At the DFT-PBEsol level, AgAuCo$_{4}$Hf$_{2}$ (space group I4/mmm) shows a net spin moment of 0.2 Bohr magnetons per atom.
At the DFT-r2SCAN level, CuO$_{4}$Sr$_{2}$Zn (space group Amm2) shows a net spin moment of 0.1 Bohr magnetons per atom.
At the DFT (LDA) level, H$_{6}$LaOs (space group R$\bar{3}$m) shows a net spin moment of 0.0 Bohr magnetons per atom.
At the DFT-HSE06 level, corundum vanadium trioxide ((11$\bar{2}$0) in-plane biaxial strain of -2%) (remark: doubtful: it relaxed to a cell whose proportions differ from the given one's by over 8%) shows a net spin moment of 0.8 Bohr magnetons per atom.
At the rMS-RPBEl level, Co$_{4}$GaY (space group F$\bar{4}$3m) (-3% axial strain in the [001] direction) shows a net spin moment of 0.9 Bohr magnetons per atom. When unstrained Co4GaY (alloy, P6/mmm) is measured, the saturation moment per atom is 0.7167 μB (4 K, magnetisation to 9 T).
At the DFT-r2SCAN level, Bi$_{2}$CuF$_{8}$ (space group C2/m) shows a net spin moment of 0.1 Bohr magnetons per atom.
At the OFR2 level, manganese disilicide (space group Fm$\bar{3}$m) shows a net spin moment of 0.6 Bohr magnetons per atom.
At the DFT-HSE06 level, MnCo2Ge (space group Fm-3m) (-4.5% biaxial strain in the (001) plane, other dimensions held) shows a net spin moment of 1.3 Bohr magnetons per atom. In experiments on unstrained MnCo2Ge (Fm-3m), the saturation moment per atom is 1.272 μB (polycrystal, saturation magnetisation from M-H loops at 5 K).
According to DFT (LDA), L12 CrPd$_{3}$ (space group Pm$\bar{3}$m) (applied [110]–[001] shear of +6.75%) (remark: not the ground state) has a net spin moment of 0.6 Bohr magnetons per atom.
According to DFT (LDA), Co$_{3}$Mn (space group Pm$\bar{3}$m) has a net spin moment of 0.4 Bohr magnetons per atom. When Co0.75Mn0.25 (alloy, Fm-3m) is measured, the saturation moment per atom is 0.5 μB (magnetisation).
According to DFT-HSE06, FeN2 (space group Pnnm) has a net spin moment of 0.0 Bohr magnetons per atom.
At the r2SCAN+SOC level, HfMn$_{2}$S$_{6}$ (space group P$\bar{3}$m1) shows a net spin moment of 0.7 Bohr magnetons per atom.
According to DFT-PBEsol, FeN4 (space group P-1) (-1% biaxial strain in the (001) plane) has a net spin moment of 0.0 Bohr magnetons per atom.
At the DFT-PBEsol level, FeNi$_{2}$Se$_{4}$ (space group C2/m) (remark: doubtful: it relaxed to a cell whose proportions differ from the given one's by over 8%) shows a net spin moment of 0.1 Bohr magnetons per atom.
According to r2SCAN+rVV10, F$_{6}$NiPt (space group R$\bar{3}$) ((10$\bar{1}$0) in-plane biaxial strain of -0.75%) has a net spin moment of 0.2 Bohr magnetons per atom. Experimentally, unstrained F6NiPt (LiSbF6 type, R-3) has a saturation moment per atom of 0.136 μB (4.2 K, magnetization vs 1/H).
At the DFT-r2SCAN level, MnPt3O6 (space group Cmmm) (remark: not the ground state) shows a net spin moment of 0.5 Bohr magnetons per atom.
According to r2SCAN+rVV10, CoO$_{6}$Pt$_{3}$ (space group Cmmm) (remark: not the ground state) has a net spin moment of 0.3 Bohr magnetons per atom.
At the DFT-r2SCAN level, MgO$_{6}$RuSn$_{2}$ (space group C2/m) (remark: doubtful: it relaxed to a cell whose proportions differ from the given one's by over 8%) shows a net spin moment of 0.0 Bohr magnetons per atom.
At the DFT-PBEsol level, La2CoNiO6 (space group R-3) shows a net spin moment of 0.2 Bohr magnetons per atom.
According to optB86b-vdW, A15 elemental iron (space group Pm$\bar{3}$n) (+2.4% equibiaxial strain in (001), other strain components zero) has a net spin moment of 2.4 Bohr magnetons per atom. In experiments on unstrained Fe (Im-3m), the saturation moment per atom is 2.2 μB (bulk).
According to DFT-PBEsol, FePdPt$_{2}$ (space group P4/mmm) (+0.75% axial strain in the [110] direction) has a net spin moment of 1.1 Bohr magnetons per atom.
According to DFT (LDA), Ca$_{2}$HfN$_{4}$V (space group P2/m) (fixed Ca$_{2}$HfTaN$_{4}$ cell) has a net spin moment of 0.0 Bohr magnetons per atom.
According to PBEsol+SOC, Cu2MnTiS2Se2 (space group Fmm2) (remark: not the ground state) has a net spin moment of 0.6 Bohr magnetons per atom.
According to HSEsol, B2 MnNi (space group Pm$\bar{3}$m) has a net spin moment of 2.5 Bohr magnetons per atom.
According to DFT (LDA), Ni4N (space group Pm-3m) has a net spin moment of 0.3 Bohr magnetons per atom.
At the MS1 level, tricobalt nitride (space group P6$_{3}$22) ((11$\bar{2}$0) in-plane biaxial strain of -0.75%) shows a net spin moment of 0.8 Bohr magnetons per atom.
At the DFT-PBEsol level, Co$_{3}$Mn$_{2}$Ni$_{3}$Pt$_{3}$W (space group P$\bar{1}$) shows a net spin moment of 0.9 Bohr magnetons per atom.
At the r2SCAN+rVV10 level, BaCoF$_{6}$ (space group R$\bar{3}$m) shows a net spin moment of 0.6 Bohr magnetons per atom.
According to r2SCAN+D3(BJ), PtS$_{4}$Se$_{2}$V$_{2}$ (space group P3m1) has a net spin moment of 0.2 Bohr magnetons per atom.
At the DFT-HSE06 level, Ni$_{2}$PdPt (space group P4/mmm) (fixed FePtNi$_{2}$ cell) shows a net spin moment of 0.7 Bohr magnetons per atom.
According to DFT-r2SCAN, stannite copper manganese tin sulfide (space group I$\bar{4}$2m) (+1.5% equibiaxial strain in (110), other strain components zero) has a net spin moment of 0.6 Bohr magnetons per atom. When unstrained Cu2MnSnS4 (I-42m) is measured, the saturation moment per atom is 0.5875 μB (in a saturating field, 1.4 K, vibrating-sample magnetometry).
At the PBEsol+SOC level, MnRu$_{3}$V$_{2}$ (space group P4/mmm) (remark: not the ground state) shows a net spin moment of 0.7 Bohr magnetons per atom.